{"formula": "CdZn3Se4", "sg": "P-43m", "measured": "CdZn3Se4 (alloy, F-43m): band gap 2.46 eV (film, 15 K, photoluminescence)", "xc": "DFT-HSE06", "computed minimum direct energy gap [eV]": 2.15, "computed band gap including spin-orbit coupling [eV]": 2.01}
{"formula": "monoclinic Cu2SiS3", "sg": "Cc", "measured": "band gap 2.56 eV (powder)", "xc": "DFT-HSE06", "computed minimum direct energy gap [eV]": 2.53}